Simulation summary

According to r2SCAN, tetragonal ordered In0.25Al0.75P (P-4m2, #115) has a formation enthalpy of -0.64 eV atom⁻¹.
According to PBEsol, monoclinic bismuth yttrium indium oxide Bi2YInO6 (Pc, #7) (remark: doubtful) has a directionally averaged hole effective mass (harmonic mean) of 1.880 m_e.
According to r2SCAN+rVV10, tetragonal HfTiMoPd intermetallic (P4mm, #99) has a density of states N(E) averaged over approximately EF ± 0.2 eV of 0.624 states/eV per atom and a mean carrier speed at the Fermi energy of 3.984 10⁵ m/s.
According to rev-vdW-DF2, monoclinic ordered SnSe0.5Te0.5 (Cm, #8) ([100] axis strained uniaxially by +0.5%) (remark: doubtful: the gap is so narrow that the bands may be inverted) has a directionally averaged hole effective mass (harmonic mean) of 0.133 m_e.
At the HSE06 level, BeNa2GeS4 (I-4) shows a calculated band gap Eg of 4.16 eV.
At the r2SCAN level, orthorhombic K2PdH3Cl (Amm2, #38) (remark: doubtful: two programs disagree under PBEsol) shows a RI at 193 nm of 1.406.
According to HSE06, orthorhombic magnesium mercury zinc telluride MgHg2Zn3Te6 (Pmm2, #25) (P = 1 GPa) has a calculated direct band gap of 1.397 eV and a directionally averaged hole effective mass (harmonic mean) of 0.252 m_e.
According to r2SCAN, trigonal tungsten silicide W2Si (P-31m, #162) (+2% (0001) biaxial strain) has a V/N of 18.0 Å³/atom.
According to HSE06+D3, monoclinic CH5NO2 (Pc, #7) (P = 4 GPa) has a lattice parameter a of 3.388 Å, a lattice constant b of 4.463 Å, a c-axis length of 8.755 Å, a D_calc of 1.582 g/cm³ and an avg. NN distance rNN of 1.096 Å. In the lab, CH5NO2 (Pc) shows a = 3.775, b = 4.674, c = 9.095 Å (single crystal, 200 K, single-crystal X-ray diffraction, on the paper's own axes).
At the PBEsol level, Ta4VW (Pmma) shows a density of states N(E) averaged over approximately EF ± 0.4 eV of 1.214 states/eV per atom and a relative energy vs. Pmmm ordering of -3.325 meV atom⁻¹.
At the SCAN level, CsCl-type PdIn shows a V/N of 17.2 Å³/atom.
According to EAM (force field), Fe3Pd3Pt2Ni2 (Pm) has a lowest q = 0 optical phonon frequency ν_opt (minus sign if imaginary) of 66.25 cm-1.
At the PBEsol level, tetragonal MnAl2 intermetallic (P4/mmm, #123) shows a total magnetic moment per atom of 0.40 μB/atom.
According to PBEsol, CaZn3O4 (P1) has a V/N of 13.0 Å³/atom.
At the MVS level, trigonal manganese sulfide MnS2 (P-3m1, #164) (+2.4% (0001) biaxial strain) shows a density of states N(E) averaged over approximately EF ± 0.2 eV of 0.198 states/eV per atom, a mean carrier speed at the Fermi energy of 4.007 10⁵ m/s, a near-EF spin polarization of 85.01 % and a largest single-site spin moment (m_max) of 3.400 Bohr magnetons. As measured, unstrained MnS2 (Pa-3) has an ordered moment of 5 μB (for Mn, 4.2 K).
According to mTASK, Ta7Cr6 (R-3m) has a density of states N(E) averaged over approximately EF ± 0.4 eV of 0.686 states/eV per atom.
According to r2SCAN, orthorhombic hafnium titanium chromium nitride Hf2TiCrN4 (Pmm2, #25) (-0.8% (100) biaxial strain) has a calculated band gap Eg of 0.00 eV.
According to PBEsol, monoclinic Mg3SnPb2As3Sb3 (Cm, #8) has a formation enthalpy of -0.10 eV atom⁻¹.
According to PBEsol, cubic lutetium manganese copper oxide LuMn4Cu3O12 (Im-3, #204) (constrained to the LuV4Cu3O12 lattice) has a total magnetic moment per atom of 0.49 μB/atom.
According to PET-OMat-S (machine-learned potential), InN (P42/mnm) has a formation enthalpy of 0.07 eV atom⁻¹. Experimentally, InN (P63mc) has a formation enthalpy of -4.8 kcal/mol, or -0.104 eV/atom (298 K).
According to PBEsol, trigonal ordered Ga0.25Al0.75As0.25Sb0.75 (P3m1, #156) (-1% (10-10) biaxial strain) (remark: doubtful: the k-mesh, or the interpolation on it, may be too coarse) has a density of states N(E) averaged over approximately EF ± 0.2 eV of 0.036 states/eV per atom.
According to HSE06, trigonal ordered Mg0.125Zn0.875S0.5Se0.5 (P3m1, #156) has a calculated band gap Eg of 2.68 eV.
According to PBEsol, rhombohedral Ti2Si5C5Sn2 (R3m, #160) has a total magnetic moment per atom of 0.03 μB/atom.
According to PBEsol, H8P2ClF (F-43m) (remark: without LO-TO splitting) has an ω_max(Γ) of 2251 cm-1.
At the HSE06 level, hexagonal Mn6NiBi2 intermetallic (P-62m, #189) (remark: not the ground state; doubtful: it relaxed to a cell whose proportions differ from the given one's by over 8%) shows a total magnetic moment per atom of 3.08 μB/atom.
According to PBEsol, orthorhombic vanadium oxide V2O5 (Pbam, #55) (remark: doubtful: it relaxed to a cell whose proportions differ from the given one's by over 8%) has an average electron effective mass of 0.88 m_e.
At the PBEsol level, tetragonal strontium copper palladium phosphide Sr2CuPd3P4 (P-4m2, #115) (-3% (001) biaxial strain) shows a V/N of 17.1 Å³/atom.
According to SCAN+rVV10, orthorhombic ordered TiSTe0.5Se0.5 (Pmc21, #26) has a density of states N(E) averaged over approximately EF ± 0.4 eV of 0.330 states/eV per atom.
According to PBEsol, monoclinic calcium iridium zinc oxide Ca2IrZnO6 (C2/m, #12) has a density of states N(E) averaged over approximately EF ± 0.2 eV of 0.352 states/eV per atom, a near-EF spin polarization of -15.48 % and a largest single-site spin moment (m_max) of 1.367 Bohr magnetons.
According to LDA, fluorite-type FeSi2 (+1.5% biaxial strain in (111), no Poisson relaxation) has a density of states N(E) averaged over approximately EF ± 0.2 eV of 0.884 states/eV per atom and a mean carrier speed at the Fermi energy of 4.000 10⁵ m/s.
At the r2SCAN+D3(BJ) level, orthorhombic ordered HfSTe0.5Se0.5 (Pmc21, #26) (remark: doubtful) shows a V/N of 25.7 Å³/atom.
At the r2SCAN level, SC16 AlAs (constrained to the GaAs lattice) shows an avg. NN distance rNN of 2.408 Å and a mean distance between the aluminum site and the 4 closest atoms of 2.487 Å.